Computed values

Within EAM (force field), a (110)-oriented L10 FeNi surface [P4/mmm] (d_slab = 7.1 Å) is found to have a surface energy of 1.70 J/m².

Within LDA, TiSn3S4TeSe3 [R3m] is found to have a density of states within about 0.4 eV of the Fermi level of 0.323 states/eV per atom and an energy of mixing from TiSn3S4Te4 and TiSn3S4Se4 in the R3m structure of -2.308 meV/atom.

Within PBEsol, PbSnF4 [P4/mmm] is found to have a mean electronic relative permittivity of 3.635, a long-wavelength refractive index (mean over directions) of 1.907 and a birefringence (extraordinary less ordinary index) of -0.002.

Within LDA, a 2D sheet of PbBrI [R3m] (layer count 3) is found to have a calculated band gap of 1.99 eV.

Within PBE, a (100)-oriented FeNaAs surface [P4/nmm] (d_slab = 9.8 Å) (remark: doubtful) is found to have a surface energy of 0.99 J/m².

Within PBEsol, NbLaGe3 [P63/mmc] is found to have a bulk modulus of 104 GPa.

Within HSE06@PBE, a (110)-oriented cubic Li2S surface (d_slab = 4.0 Å) is found to have an ionization potential of 5.95 eV.

Si2CN4 [Aea2] was studied in HSE06@PBE, where its calculated smallest direct gap equals 5.802 eV.

Within PBEsol, the (110) surface of rock-salt PbTe [Fm-3m] (13.6 Å film) is found to have a surface energy of 0.35 J/m².

a (001)-oriented ReTe2 surface [Pa-3] (d_slab = 6.5 Å) was studied in optB88-vdW, where its work function equals 4.15 eV.

When FeBr3 (R-3) is measured, the ordered moment is 4.9 μB (single crystal, for Fe, 4.8 K, single-crystal neutron diffraction). FeBr3 [R-3] was studied in PBE, where its largest spin moment on one atom equals 3.710 μB.

Within LDA (VWN), a (111)-oriented δ′-Al3Li surface [Pm-3m] (d_slab = 11.6 Å) (remark: doubtful) is found to have a density of states within about 0.2 eV of the Fermi level of 0.407 states/eV per atom.